First-principles data

MgHg3S4 (R3m), +2.4% biaxial strain in the (0001) plane
functional: r²SCAN
V/N: 25.9 Å³/atom

trigonal TiMo2S6 (P-31m)
functional: rev-vdW-DF2
average DOS within approximately ±0.2 eV of the Fermi level: 0.503 states/eV per atom

orthorhombic Ni3Co2 (Immm), constrained to the Rh2Ni3 lattice
functional: BEEF-vdW
remark: doubtful
total magnetic moment per atom: 1.10 μB/atom

orthorhombic Co8Ir3Fe3 (Cmmm), +1.5% strain applied along the [010] axis
functional: GGA-PBEsol
average DOS within approximately ±0.4 eV of the Fermi level: 1.280 states/eV per atom
spin polarization P close to the Fermi level: -21.03 %
largest local magnetic moment (spin contribution): 2.581 μ_B
E_strained − E_unstrained: 1.437 meV/atom
applied uniaxial stress (σ > 0 for tension): 2.876 GPa

hexagonal titanium disulfide (TiS2) (P63/mmc)
functional: rev-vdW-DF2
bulk modulus K: 46 GPa
experiment: TiS2 (P-3m1): bulk modulus = 45.9 GPa (by x-ray diffraction under pressure)

trigonal Cr4Mo2V3 (P-3m1), under 5 GPa pressure
functional: r²SCAN
length of lattice vector a: 4.144 Å
length of lattice vector c: 7.642 Å
calculated density: 8.076 g cm⁻³
average nearest-neighbor distance ⟨dNN⟩: 2.503 Å
minimum first-shell distance around Mo: 2.530 Å
d_max from Mo to its first coordination shell: 2.923 Å

K3Rb2AuO2Te (P-4m2)
functional: r²SCAN+D3(BJ)-ATM
calculated Eg (direct): 1.591 eV

cubic PtCo4Mo (F-43m)
functional: GGA-PBEsol
bulk modulus K: 257 GPa

In2Ga3As2Sb3 (Imm2)
functional: r²SCAN
length of lattice vector a: 4.326 Å
b lattice parameter: 4.328 Å
length of lattice vector c: 30.68 Å
calculated density: 5.515 g cm⁻³
average nearest-neighbor distance ⟨dNN⟩: 2.617 Å

cubic GdZn2 (Fd-3m), under uniaxial strain of +2% in the [110] direction, other dimensions fixed
functional: GGA-PBEsol
average nearest-neighbor distance ⟨dNN⟩: 2.857 Å
minimum first-shell distance around Zn: 2.696 Å
d_max from Zn to its first coordination shell: 2.750 Å

cubic Sr6N2BiAs (Fm-3m), constrained to the Sr6N2BiSb lattice
functional: optB88-vdW
calculated energy gap: 0.28 eV

VNiGa (P63/mmc)
functional: rMS-RPBEl
average DOS within approximately ±0.2 eV of the Fermi level: 0.992 states/eV per atom

tetragonal IrFe3Hf4 (P4/mmm)
functional: PBEsol+SOC
total magnetic moment per atom: 0.10 μB/atom

tetragonal K4Cd4As2BiSb (I4mm), biaxially strained by -3.6% in the (110) plane
functional: GGA-PBEsol
V/N: 27.9 Å³/atom

chalcopyrite silver indium telluride, biaxially strained by +0.5% in the (100) plane
functional: GGA-PBEsol
E_strained − E_unstrained: 0.210 meV/atom
average in-plane stress (σxx + σyy)/2 (tensile > 0): 0.206 GPa

tetragonal Tl2PdNaF6 (I4/mmm)
functional: r²SCAN
length of lattice vector a: 5.936 Å
length of lattice vector c: 8.830 Å
calculated density: 6.961 g cm⁻³
average nearest-neighbor distance ⟨dNN⟩: 2.236 Å

cubic NbFeF6 (Fm-3m), under 6 GPa pressure
functional: PET-OMat-S (machine-learned potential)
V/N: 15.9 Å³/atom
experiment: NbFeF6 (R-3) at ambient pressure: volume = 14.85 Å³/atom (diffraction)

rhombohedral SrAsH (R3m), biaxially strained by -0.75% in the (0001) plane
functional: r²SCAN
hole effective mass mh* harmonically averaged over directions: 0.290 m₀
median energy of optical transitions: 4.612 eV
E_strained − E_unstrained: 0.667 meV/atom
average in-plane stress (σxx + σyy)/2 (tensile > 0): -0.580 GPa

ThCr2Si2-type Co2NpSi2
functional: r²SCAN
remark: not the ground state
V/N: 14.6 Å³/atom

trigonal Zr3VSe5Te3 (P3m1)
functional: rVV10
total magnetic moment per atom: 0.10 μB/atom

Hf3Ti3CoSeS (P-6), -1.6% biaxial strain in the (0001) plane
functional: HSE
V/N: 15.9 Å³/atom

CsNaOsO4 (I-4), +2% uniaxial strain along [001], other dimensions held
functional: r²SCAN
electron band mass: 4.94 m₀

Y5Si3 (P63/mcm)
functional: r²SCAN
V/N: 24.7 Å³/atom

cubic NiTa7 (Im-3m), biaxially strained by +2.25% in the (110) plane, cell otherwise fixed
functional: MACE-MPA-0 (machine-learned potential)
E_strained − E_unstrained: 22.16 meV/atom
average in-plane stress (σxx + σyy)/2 (tensile > 0): 8.497 GPa